crystal  symmetry  system  functional  remark  result  observed
orthorhombic CoFe4 (010)  Fmmm  4.0 Å film  DFT (PBEsol)  -  surface energy γ 2.76 J/m2  -
trigonal CoRh (11-20)  P-3m1  7.8 Å film  HSE06 hybrid DFT  doubtful: it includes the strain energy of another functional's geometry  surface energy γ 2.07 J/m2  -
monoclinic Ge6Si3C  Cm  Sn replacing Ge (Sn_Ge) (site 3 of 6), 1 in 18  DFT (PBEsol)  doubtful: it relaxed to a cell whose proportions differ from the given one's by over 8%  energy of substitution 0.66 eV  -
C15 TiCo2  Fd-3m  Ce substituting for Ti, 1 in 8  r2SCAN meta-GGA  -  lattice parameter a 6.646 Å; mean distance between the dopant and its 16 nearest neighbours 2.877 Å; lattice volume change on a per-atom basis 3.123 %  -
cubic Rh4MgSe8  F-43m  -  OFR2  -  electronic DOS in a window of about ±0.4 eV centered on the Fermi energy 0.666 states/eV per atom  -
GeSi3C3Sn  Pm  Sb substituting for Sn, 1 in 4  PET-OMat-S (machine-learned potential)  -  energy of substitution 1.29 eV  -
WAl5  C2/c  Hf substituting for W, 1 in 6  r2SCAN meta-GGA  -  energy of substitution -0.26 eV  -
tetragonal americium oxychloride (100)  P4/nmm  3.9 Å film  DFT (PBEsol)  -  magnetization M 2.00 μ_B/atom  -
monoclinic Al2Cu2SSe3  C2  As replacing Se (As_Se) (site 2 of 2), 1 in 18  HSE06 hybrid DFT  -  calculated max. energy gap near EF 2.125 eV; calculated gap between the highest occupied and lowest unoccupied levels 0.000 eV  -
tetragonal Sn2InCu (110)  P4/mmm  4.5 Å film  r2SCAN meta-GGA  doubtful  electronic DOS in a window of about ±0.2 eV centered on the Fermi energy 0.530 states/eV per atom  -
CSi3  P-4m2  -  DFT-LDA  -  electronic DOS in a window of about ±0.4 eV centered on the Fermi energy 0.089 states/eV per atom  -
spinel MgSc2Se4  Fd-3m  neutral Mg interstitial, 28-atom cell  HSE06 hybrid DFT  -  calculated max. energy gap near EF 1.987 eV; calculated gap between the highest occupied and lowest unoccupied levels 0.000 eV; highest spin moment of any atom 0.000 μB  MgSc2Se4 (Fd-3m): optical gap = 2.3 eV (a weak edge, below a stronger one near 2.8 eV, at 295 K, from a Tauc plot of absorption, on a powder)
monoclinic MgSbSe2I (100)  C2/m  6.6 Å film  HSE06 hybrid DFT  -  IP 5.98 eV  -
tetragonal Zn3IrSc4  P4/mmm  neutral Ir vacancy (V_Ir), 32-atom cell  HSE12  -  electronic DOS in a window of about ±0.4 eV centered on the Fermi energy 0.394 states/eV per atom  -
Au2In3Sb  P-4m2  -  PET-MAD-S 1.6 (machine-learned potential)  -  elastic stiffness coefficient c44 5.68 GPa; ν_VRH 0.439  -
orthorhombic PbMg2Se2Te  Cmc2_1  -  EV93  doubtful  electron band mass 0.39 mₑ  -
orthorhombic BiNbTi2Zr4  Amm2  -  vdW-DF2  -  formation energy per atom 0.05 eV/atom  -
Hf4Ti3C3N4  R3m  Mn substituting for Ti (site 2 of 3), 11.1% Mn  r2SCAN meta-GGA  -  electronic DOS in a window of about ±0.4 eV centered on the Fermi energy 0.269 states/eV per atom; spin polarization around the Fermi energy -3.94 %; net spin magnetisation per cell 4.395 μB; highest spin moment of any atom 4.094 μB  -
ScRhPtZn  F-43m  (110) surface, 8.8 Å film  r2SCAN meta-GGA  -  electronic DOS in a window of about ±0.2 eV centered on the Fermi energy 0.419 states/eV per atom  -
rhombohedral ordered Ir3Te1.5S0.5  R3  -  r2SCAN meta-GGA  -  electronic DOS in a window of about ±0.4 eV centered on the Fermi energy 0.700 states/eV per atom  -
tetragonal ordered Mg0.2Zn0.8Se (100)  I-4  13.5 Å film  DFT-LDA  -  IP 5.75 eV  -
tetragonal Zn4Pt5Zr (110)  P4/mmm  6.1 Å film  HSE06 hybrid DFT  doubtful: it includes the strain energy of another functional's geometry  surface energy γ 1.55 J/m2  -
MnCu3Al6  P3m1  (11-20) surface, 8.2 Å film  r2SCAN meta-GGA  -  E_vac − EF 4.54 eV  -
B2 PdCu  Pm-3m  Sb substituting for Pd, 1 in 16  r²SCAN+SOC  doubtful: it includes the strain energy of another functional's geometry  energy of substitution -0.36 eV  -